Calculated properties

We ran HSE06+D3 on CdAlSbS in R3m and found that its calculated smallest valence-to-conduction band separation at the same k-point is 1.10 eV, its density is 4.65 g/cm^3 and its decomposition energy (negative if stable) is 63 meV per atom.
We ran HSE06 on Cs$_{3}$BiO$_{3}$ in P2$_{1}$3 and found that its calculated smallest valence-to-conduction band separation at the same k-point is 4.33 eV.
When PbHg$_{2}$O$_{4}$ in C2/m is calculated with HSE06, the calculated smallest valence-to-conduction band separation at the same k-point is 1.52 eV, the density is 10.16 g/cm^3 and the decomposition energy (negative if stable) is 37 meV per atom.
We ran HSE06 on CaAu2O4 in I41/a and found that its calculated smallest valence-to-conduction band separation at the same k-point is 3.45 eV, its calculated energy gap including spin-orbit interaction is 3.28 eV, its density is 9.07 g/cm^3 and its decomposition energy (negative if stable) is -156 meV per atom.
We ran HSE06 on Cu$_{2}$CdIn$_{2}$Se$_{5}$ in Cm and found that its calculated smallest valence-to-conduction band separation at the same k-point is 0.61 eV, its density is 5.59 g/cm^3 and its decomposition energy (negative if stable) is 12 meV per atom.
When Si$_{2}$TeSe$_{2}$ in Cc is calculated with HSE06, the calculated smallest valence-to-conduction band separation at the same k-point is 2.16 eV.
We ran HSE06 on HgAlSbTe in R3m and found that its calculated smallest valence-to-conduction band separation at the same k-point is 0.96 eV.
When Ca$_{2}$AlNbO$_{6}$ in P2$_{1}$/c is calculated with HSE06, the calculated smallest valence-to-conduction band separation at the same k-point is 5.17 eV and the calculated energy gap including spin-orbit interaction is 5.09 eV.
We ran HSE06 on Tl$_{2}$Hg$_{3}$Te$_{4}$ in C2/c and found that its calculated smallest valence-to-conduction band separation at the same k-point is 1.31 eV and its calculated energy gap including spin-orbit interaction is 1.12 eV. Measurements on it find an optical gap of 0.9 eV (at an unstated temperature).
We ran HSE06 on LaCrOTe$_{2}$ in Pnma and found that its calculated smallest valence-to-conduction band separation at the same k-point is 1.33 eV and its calculated energy gap including spin-orbit interaction is 0.54 eV.
When Cs$_{6}$Ni$_{5}$F$_{16}$ in Cmce is calculated with HSE06, the calculated smallest valence-to-conduction band separation at the same k-point is 6.22 eV.
We ran HSE06 on K2Ti2O5 in C2/m and found that its calculated smallest valence-to-conduction band separation at the same k-point is 5.19 eV, its density is 2.99 g/cm^3 and its decomposition energy (negative if stable) is -15 meV per atom.
When Cu$_{2}$MgIn$_{2}$S$_{5}$ in Cm is calculated with HSE06, the calculated smallest valence-to-conduction band separation at the same k-point is 1.24 eV.
We ran HSE06 on Y2HfO5 in Cmcm and found that its calculated smallest valence-to-conduction band separation at the same k-point is 5.96 eV, its calculated energy gap including spin-orbit interaction is 5.82 eV, its density is 5.87 g/cm^3 and its decomposition energy (negative if stable) is 30 meV per atom.
When Li$_{2}$TcF$_{6}$ in P4$_{2}$/mnm is calculated with r²SCAN, the calculated smallest valence-to-conduction band separation at the same k-point is 2.73 eV.
When BiMoO$_{4}$ in Pna2$_{1}$ is calculated with HSE06, the calculated smallest valence-to-conduction band separation at the same k-point is 1.37 eV, the calculated energy gap including spin-orbit interaction is 1.23 eV, the density is 7.42 g/cm^3 and the decomposition energy (negative if stable) is 40 meV per atom.